Computed values

Formula & Space group & System & experimental value & Functional & Result \\
\hline
LiNaClBr & R3m, No. 160 & +1.5% biaxial strain in the (0001) plane & - & PBE0@PBE & calculated minimum direct band gap 6.391 eV \\
CuPt-ordered InGaP$_{2}$ & R3m, No. 160 & +1.5% uniaxial strain along [0001], other dimensions held & InGaP2 (partially ordered, R3m): electron mass = 0.08 m_e (film, from linear shift of interface free-electron to acceptor line in GaAs/InGaP2 heterostructure, magneto-photoluminescence) & GLLB-SC & electron effective mass 0.10 mₑ \\
AgInW$_{2}$O$_{8}$ & P2/c, No. 13 & - & AgInW2O8 (P2/c): band gap = 3.12 eV (nanostructure, UV-vis diffuse reflectance) & PBE0@PBE & calculated minimum direct band gap 4.750 eV \\
SnPtS$_{4}$ & P2/m, No. 10 & on the lattice of TiPtS4 & - & PBE+D3(BJ) & electron effective mass 0.60 mₑ \\
TlVGe2O6 & C2/c & - & - & PBE+U & formation energy from the elements -2.01 eV/atom \\
trigonal Te & P3$_{1}$21, No. 152 & +1.5% biaxial strain in the (11-20) plane, other dimensions held & - & PET-MAD-S 1.6+D3(BJ) (machine-learned potential) & softest optical mode frequency at q = 0 (negative if unstable) 82.74 cm⁻¹ \\
Sc$_{3}$AlN$_{4}$ & I4/mmm, No. 139 & +0.5% biaxial strain in the (001) plane & - & PET-MAD-S 1.6 (machine-learned potential) & volume 10.7 Å³ per atom \\
half-Heusler LiMgP & - & - & - & r2SCAN meta-GGA & volume 17.9 Å³ per atom \\